barium zirconium titanium oxide Ba₂ZrTiO₆ (space group P4/mmm, No. 123), -2% uniaxial strain along [001] | DFT (PBEsol) | strain energy 5.218 meV atom⁻¹ | stress along the uniaxial loading direction (positive for tension) -6.075 GPa
Ga5AlAs6 (space group Cm), -0.5% biaxial strain in the (001) plane | DFT (r2SCAN) | atomic volume 22.6 Å³ per atom
sodium titanium molybdenum oxide Na₂TiMoO₆ (space group R3, No. 146), -1.5% biaxial strain in the (0001) plane | DFT (LDA) (remark: doubtful) | hole effective mass (harmonic mean over directions) 2.410 mₑ
Li₄Zr₂SiGeO₁₀ (space group P4̄m2, No. 115) | DFT (PBE) (remark: doubtful) | hole effective mass (harmonic mean over directions) 1.633 mₑ
Na₄SeSO₈ (space group F222, No. 22), -1.2% uniaxial strain along [100] | HSE06+D3(BJ) | calculated electronic band gap 5.95 eV
BaSrZr2O6 (space group P4/mmm) | PBE0@PBE | calculated electronic band gap 5.84 eV
zinc-blende InAs (space group F-43m), -1% biaxial strain in the (001) plane | GFN1-xTB (tight binding) | strain energy 0.748 meV atom⁻¹ | average in-plane normal stress (+ tensile, − compressive) -0.452 GPa
ordered Hf₀.₅Ti₀.₅Si₂ (space group Amm2, No. 38), -0.75% uniaxial strain along [100] | r²SCAN+rVV10 | mean density of states in a window of roughly ±0.2 eV centred on EF 0.212 states/eV per atom
AlN, sheet | PBE0@PBE | calculated lowest direct bandgap 5.620 eV
CuV2S4 (space group Fd-3m), at 3 GPa | vdW-DF-cx (remark: doubtful: the run may have ended in a false, metastable or unconverged electronic or spin state) | mean density of states in a window of roughly ±0.4 eV centred on EF 0.861 states/eV per atom | spin polarisation near the Fermi level 46.79 % | largest local spin magnetic moment μ_spin 1.078 μ_B
ordered WS₁.₂₅Se₀.₇₅ (space group Pm, No. 6), Pm order with 25% unlike pairs | PBE+D3(BJ) | ΔE relative to the Pm ordered structure (45% unlike pairs) 3.742 meV atom⁻¹
ordered Ge₁.₅Si₁.₅N₄ (space group Pm, No. 6), -1.5% biaxial strain in the (100) plane, other dimensions held | DFT (PBEsol) | electron band mass 0.39 mₑ
chromium monosulfide (space group P6₃/mmc, No. 194) | MACE-MPA-0 (machine-learned potential) (remark: doubtful: it relaxed to a cell whose proportions differ from the given one's by over 8%) | atomic volume 14.3 Å³ per atom [experiment: volume 14.81 Å³/atom (diffraction)]
NiFe (space group P2/m) | WC | ΔEf -0.03 eV per atom
IrPdGe2 (space group P21) | PET-OMat-S (machine-learned potential) | atomic volume 15.5 Å³ per atom
GeTiO₄ (space group P3̄m1, No. 164), +1.5% uniaxial strain along [11-20] | rigid-ion Morse (force field) | atomic volume 22.1 Å³ per atom
CoCu intermetallic (space group P6̄m2, No. 187) | LAK | mean density of states in a window of roughly ±0.2 eV centred on EF 0.435 states/eV per atom | average band velocity magnitude at EF 5.740 10⁵ m/s | spin polarisation near the Fermi level -39.28 % | largest local spin magnetic moment μ_spin 1.954 μ_B
cubic Ca₃AsN | DFT (PBEsol) | calculated electronic band gap 0.62 eV
CoIr₃Sn₄ intermetallic (space group R3, No. 146) | DFT (PBEsol) | DOS at the Fermi level 0.201 states/eV per atom
Li2SnF6 (space group P-31m), -0.5% uniaxial strain along [11-20] | PW91 | calculated lowest direct bandgap 4.453 eV
MnNiO2 (space group P2/m) | DFT (PBE) | magnetic moment per atom 0.00 μB per atom
lithium rhodium scandium oxide Li₂RhScO₄ (space group P3̄m1, No. 164) | DFT (PBEsol) | mass density 3.914 g/cm3 | mean NN distance 1.843 Å | lattice constant a 3.164 Å | lattice parameter c 11.04 Å | average of the 6 shortest interatomic distances from the Sc site 2.112 Å
Ta₂Mo₂GeSi₇ (space group P4mm, No. 99) | DFT (PBE) | mean density of states in a window of roughly ±0.4 eV centred on EF 0.251 states/eV per atom
Ni₃Sn₂Bi₂ intermetallic (space group C2/m, No. 12), +4.5% biaxial strain in the (001) plane | DFT (PBEsol) | calculated electronic band gap 0.00 eV